Simulation summary

At the r²SCAN level, MnHfN₂ (P3m1, #156) (remark: doubtful: a missing or small moment may come from starting with too little spin, or none) shows a lowest zone-centre optic mode frequency (negative when imaginary) of 183.7 cm^-1.
According to GGA-PBEsol, Sn₅SSe₂Te₂ (R-3m, #166) has a c44 of 50.84 GPa, a νH of 0.255, a longitudinal acoustic velocity (polycrystalline average) of 3.887 km/s, an isotropic aggregate VS of 2.229 km/s and an elastic Debye temperature θD of 244.3 K.
At the MACE-MPA-0 (machine-learned potential) level, NaCdPS₄ (I-4, #82) shows a lowest zone-centre optic mode frequency (negative when imaginary) of 51.72 cm^-1.
At the r²SCAN level, InTaF6 (R-3m) (remark: doubtful: two programs disagree under PBEsol) shows a lattice constant c of 7.903 Å and a mean bond length between the In site and its 12 nearest neighbours of 3.067 Å.
At the G0W0+BSE level, Li3BrI2 (I4/mmm) shows an index of refraction n at a wavelength of 589 nm accounting for electron-hole attraction of 2.033.
According to rVV10, NiTeSe₄ (P-1, #2) (using the PtTeSe₄ cell parameters) has an average DOS within approximately ±0.2 eV of the Fermi level of 0.522 states/eV per atom.
According to vdW-DF, La₃ZnN₃ (P4/mmm, #123) has a formation energy per atom of -1.3 eV atom⁻¹.
At the HSE level, Cd₅S₃SeTe (Imm2, #44) shows an atomic volume of 28 Å³ per atom.
According to r²SCAN+D3(BJ)-ATM, ZnN₆ (C2, #5) ((001) plane strained biaxially by -1.6%) has a theoretical energy band gap of 3.8 eV.
At the DFT-LDA level, Li3NbO4 (I4/mmm) (at 3 GPa) shows a theoretical energy band gap of 1.1 eV.
According to GGA-PBEsol, Na₃Ti₂CoO₆ (C2/m, #12) has a formation energy per atom of -2.2 eV atom⁻¹.
According to PET-OMAD-S (machine-learned potential), BeTe (F-43m) (+2.4% biaxial strain in the (110) plane) has an atomic volume of 23 Å³ per atom.
At the DFT-LDA level, Ta8MnMo (P-1) shows an average DOS within approximately ±0.2 eV of the Fermi level of 0.926 states/eV per atom.
At the r²SCAN level, Cu₂HfAs₂ (P-3m1, #164) shows an atomic volume of 17 Å³ per atom.
At the r²SCAN level, Al₃Zr (P4/mmm, #123) shows a formation energy per atom of -0.2 eV atom⁻¹. Measurements on Al3Zr (D023 tetragonal (tI16), I4/mmm) find a formation enthalpy of -206.4 kJ/mol, or -0.5348 eV/atom (298 K, solution calorimetry in liquid Al).
According to DFT-LDA, PF₃ (Ama2, #40) (under 0.5 GPa pressure) has a lowest zone-centre optic mode frequency (negative when imaginary) of 48.57 cm^-1.
At the r²SCAN level, K₂Li₄BiAs (Pmm2, #25) shows a lowest zone-centre optic mode frequency (negative when imaginary) of 61.34 cm^-1.
At the GGA-PBEsol level, LaAu2GeSi (I4mm) shows a c33 of 178.4 GPa, a c44 of 63.04 GPa, a νH of 0.307, a longitudinal acoustic velocity (polycrystalline average) of 4.094 km/s, an isotropic aggregate VS of 2.161 km/s and an elastic Debye temperature θD of 266.4 K.
According to r²SCAN+rVV10, Hf2WS3Te3 (P3m1) has a formation energy per atom of -1.0 eV atom⁻¹.
According to GGA-PBEsol, RhGaS (Pmn21) (-2% uniaxial strain along [010]) has an atomic volume of 16 Å³ per atom.
According to TM, SmIr₂Ge₂ (I4/mmm, #139) (remark: doubtful: the cell isn't fully relaxed) has a magnetic moment of 1.1 μB/atom.
According to GGA-PBEsol, Cs₂Mg₂CuAgSe₄ (C2/m, #12) (remark: doubtful) has a hole effective mass mh* harmonically averaged over directions of 0.754 m_e.
At the GGA-PBEsol level, TiMoSi₂C₄ (P3m1, #156) (under 16 GPa pressure) shows an average DOS within approximately ±0.2 eV of the Fermi level of 0.266 states/eV per atom.
According to r²SCAN, BaCdOPo (P6₃mc, #186) has a lattice constant a of 4.506 Å, a lattice constant c of 13.50 Å, a crystallographic density Dx of 6.641 g/cm^3 and an average nearest-neighbor distance of 2.453 Å.
According to PET-MAD-S 1.6 (machine-learned potential), Cu₃Sn (P6₃/mmc, #194) ((11-20) plane strained biaxially by +3%) has an atomic volume of 14 Å³ per atom. In experiments on unstrained Cu3Sn (Cmcm), the volume is 14.28 Å³/atom (293 K, diffraction).
According to r²SCAN, Mg₆GeO₈ (Fm-3m, #225) (remark: without LO-TO splitting) has a maximum zone-center phonon frequency (no LO-TO splitting) of 630 cm^-1.
At the HSE level, Li2CdSiSe2Te2 (Fmm2) shows a theoretical Eg (direct) of 1.817 eV and a hole effective mass mh* harmonically averaged over directions of 0.671 m_e.
At the DD-RSH-CAM level, ScAlCO (P6₃mc, #186) shows a theoretical Eg (direct) of 3.706 eV.
According to PET-MAD-S 1.6 (machine-learned potential), LiAuH2 (R-3m) (+3% uniaxial strain along [0001], other dimensions held) has a ΔE vs. the undeformed cell of 2.761 meV per atom and a σ_uniaxial (tensile > 0) of 2.726 GPa.
At the r²SCAN0+SOC level, RbKBr2 (R-3m) shows a theoretical Eg (direct) of 6.370 eV.
At the r²SCAN+D3(BJ) level, Mg₂ZnCdTe₄ (I-4, #82) shows an electron band mass of 0.16 m_e.
At the SOGGA level, In3Ga2AsSb4 (R3m) (-2.25% uniaxial strain along [0001], other dimensions held) shows a lowest zone-centre optic mode frequency (negative when imaginary) of 23.96 cm^-1.